{"compound": "cristobalite-like BPO4", "method": "PBE", "a-axis length [Å]": 4.439, "unit cell dimension c [Å]": 6.711, "expt.": "a = 4.33 Å (powder, X-ray diffraction)"}
{"compound": "Al3GaN4", "space_group": "Cm", "system": "+2.4% biaxial strain in the (001) plane ({10-11} of the parent hexagonal lattice)", "method": "PBEsol", "calculated widest band gap in the vicinity of the Fermi level [eV]": 3.082, "calculated electronic gap between occupied and empty levels [eV]": 3.082, "expt.": "Al0.75Ga0.25N (alloy, wurtzite, P63mc): band gap = 5.25 eV (film, 300 K, deep-UV photoluminescence)"}
{"compound": "Al8C3Si3", "space_group": "P-1", "system": "neutral Al vacancy (site 1 of 4), 28-atom cell", "method": "PBEsol", "maximum displacement of a host atom from its unrelaxed position [Å]": 0.340}
{"compound": "MnTe", "system": "(110) film, about 10 Å thick, with Zn for the outermost Mn", "method": "PBEsol", "density of electronic states g(E) within roughly 0.2 eV on either side of the Fermi level [states/eV per atom]": 0.489, "spin polarization ratio near the Fermi energy [%]": -3.37, "largest local spin magnetic moment μ_spin [μB]": 3.754}
{"compound": "GaIn3Te2Se2", "space_group": "P3m1", "system": "point defect V_Te^{×} (next to 3 Ga), 32-atom supercell", "method": "PBE+D3(BJ)", "average nearest-neighbor outward relaxation at the defect site [Å]": -0.172, "maximum displacement of a host atom from its unrelaxed position [Å]": 0.631}
{"compound": "TaSSe", "space_group": "P63mc", "system": "isolated sheet, 2-layer-thick film", "method": "SCAN", "remark": "doubtful", "E_vac − EF [eV]": 5.7}
{"compound": "BiSbSTe2", "space_group": "R3m", "method": "LDA", "remark": "doubtful: the gap is so narrow that the bands may be inverted", "mh* (harmonic average over directions) [m_e]": 0.067}
{"compound": "Pd8PI", "space_group": "P-4", "method": "LDA", "density of electronic states g(E) within roughly 0.4 eV on either side of the Fermi level [states/eV per atom]": 0.539}